DFT results

crystal	symmetry	system	experimental value	theory	remark	result
zinc-blende mercury(II) selenide (110) surface	-	17.4 Å thick film	-	PBEsol	-	CBM depth below vacuum 5.16 eV
Br1 Cl2 Fe2 I5 Mg2	-	free-standing 2D crystal	-	HSE06	doubtful: it includes the strain energy of another functional's geometry	alloy formation energy referenced to the corresponding MgFeClBr₃ and MgFeClI₃ sheets 0.174 meV/atom
lithium tin arsenide (LiSn₂As₂)	-	slab model of the (11-20) surface, about 8 Å thick, with zinc in place of the outermost tin	-	PBEsol	-	ionization potential 4.63 eV
orthorhombic intermetallic MgPb	Pmma, orthorhombic	-	-	PBEsol	-	volume 25.1 Å^3/atom
cubic O8 Si1 Sn1 Zn4	F-43m, cubic	-	-	vdW-DF-cx	-	volume 10.8 Å^3/atom
orthorhombic magnesium zinc fluoride (MgZnF₄)	Cmmm, orthorhombic	(100) facet, 12.9 Å thick film	-	optB88-vdW	-	ionization potential 9.46 eV
hexagonal C1 F1 K1 O3 Sr1 (11-20) surface	P-6m2, hexagonal	7.8 Å thick film	-	PBEsol	-	CBM depth below vacuum 1.82 eV
trigonal molybdenum tin silicide (MoSnSi)	P3₂12, trigonal	-	-	RPBE	-	computed occupied-unoccupied gap 0.177 eV
rhombohedral Mg1 O6 Si2 Zn1	R3, rhombohedral	-	-	WC	-	computed largest spacing between adjacent energy levels near the Fermi level 4.670 eV; computed occupied-unoccupied gap 4.670 eV
hexagonal As1 Hf2 P1 Ru2	P-6, hexagonal	point defect Ge(As) (next to 6 Hf and 3 Ru), 1-in-6 replacement	-	LDA	-	lattice parameter a 6.387 Å; cell length c 7.644 Å; mean distance between the dopant and its 9 nearest neighbours 2.650 Å; relative change in volume per atom 0.090 %
B2 LaHg	-	-	volume 28.85 Å³/atom (diffraction)	MACE-MPA-0 (machine-learned potential)	-	volume 30.1 Å^3/atom
rock-salt lead monosulfide	-	neutral point defect Pb(S), 54-atom supercell, S-rich conditions	-	revTPSS	doubtful: it includes the strain energy of another functional's geometry	E_form 4.58 eV